First-principles data

monoclinic CoAs2 by r²SCAN+rVV10 -> ΔEf -0.31 eV atom⁻¹; vs experiment: formation enthalpy -92.1 kJ/mol
BaMn2(PO4)2 [R-3, #148] by r²SCAN+U -> ΔEf -2.71 eV atom⁻¹
niobium gallium carbide (Nb5GaC2) [Immm, #71] by r²SCAN -> ΔEf -0.38 eV atom⁻¹
olivine-type MgAl2S4 by r²SCAN+rVV10 -> ΔEf -1.41 eV atom⁻¹
AgBiTe2 [R-3m] by optB86b-vdW -> ΔEf -0.14 eV atom⁻¹
barium magnesium fluoride (BaMgF4) [Cmc21, #36] by r²SCAN -> ΔEf -4.02 eV atom⁻¹
copper magnesium indium telluride (CuMgInTe3) [C2221, #20] by r²SCAN+rVV10 -> ΔEf -0.55 eV atom⁻¹
NiAlW2O8 [P1] by r²SCAN+U -> ΔEf -2.26 eV atom⁻¹
intermetallic Sc2Mn3Fe [Cmcm, #63] by r²SCAN -> ΔEf -0.07 eV atom⁻¹
B2 NiSi [Pm-3m, #221] by r²SCAN -> ΔEf -0.24 eV atom⁻¹; vs experiment: NiSi (Pnma): formation enthalpy -86.3 kJ/mol
KCuMg3V3O12 [C2/c, #15] by r²SCAN+U -> ΔEf -2.50 eV atom⁻¹
intermetallic Co3InSn2 [P6/mmm, #191] by r²SCAN+rVV10 -> ΔEf 0.01 eV atom⁻¹
SbPS4 [P-1, #2] by r²SCAN+rVV10 -> ΔEf -0.32 eV atom⁻¹
BaTl2 [P63/mmc], no spin by r²SCAN -> ΔEf -0.51 eV atom⁻¹
Cr2GeSeO8 [Cmmm] by r²SCAN+U -> ΔEf -1.66 eV atom⁻¹
HfZrMo4 [F-43m] by r²SCAN -> ΔEf -0.15 eV atom⁻¹